cubic TiCu2 in Fd-3m was studied in SOGGA11, where its DOS within ~0.2 eV of E_F equals 1.145 states/eV per atom, its spin polarisation near the Fermi level equals 31.21 %, its maximum site-projected spin moment equals 1.156 μB and its ΔE relative to P6/mmm equals 69.11 meV/atom.
Ag2SbAlSe4 in I-4 was studied in r²SCAN, where its relative permittivity ε_r (electronic contribution, averaged over directions) equals 8.417 and its long-wavelength refractive index n_∞ averaged over polarisation directions equals 2.901.
HgTl2PbBr4 in C2/m was studied in PET-OMat-S (machine-learned potential), where its ΔH_f equals -0.90 eV atom⁻¹.
monoclinic nickel gallium sulfide in C2/m (-1.5% uniaxial strain along [010]) was studied in r²SCAN+rVV10, where its highest Gamma-point phonon wavenumber of the calculated cell equals 456.8 1/cm, its maximum site-projected spin moment equals 1.406 μB, its energy relative to the unstrained structure equals 1.715 meV/atom and its applied uniaxial stress (σ > 0 for tension) equals -1.907 GPa.
orthorhombic Mg2GaGe in Amm2 was studied in r²SCAN, where its ΔH_f equals -0.19 eV atom⁻¹.
monoclinic KTlS in P2_1/m was studied in PBEsol, where its B_0 equals 19 GPa.
Within PBEsol, tetragonal ScCoFeGe2 in I-4m2 (-1.5% biaxial strain in the (001) plane) (remark: without LO-TO splitting) is found to have a top zone-centre optical mode of 350 1/cm.
hexagonal MoAl3 in P6_3/mmc was studied in PET-OMat-S (machine-learned potential), where its V/N equals 15.4 Å^3/atom. In the lab, MoAl3 (Cm) shows a volume of 15.11 Å³/atom (diffraction).
trigonal SrAl2Ge2O8 in P-3 was studied in PBEsol (remark: doubtful), where its harmonic average of the effective mass of holes over crystal directions equals 5.682 m_0.
Within HSE06+D3(BJ), tetragonal Ti2SiAsTe2 in P-4m2 is found to have a B_0 of 75 GPa.
cinnabar CdTe in P3121 (+2.4% biaxial strain in the (10-10) plane) was studied in LDA, where its energy relative to the unstrained structure equals 7.860 meV/atom and its average of the two in-plane principal stresses (tension taken as positive) equals 1.712 GPa.
Within PBEsol, tetragonal AuGaSe2 in P4_2/m (remark: without LO-TO splitting) is found to have a top zone-centre optical mode of 279 1/cm.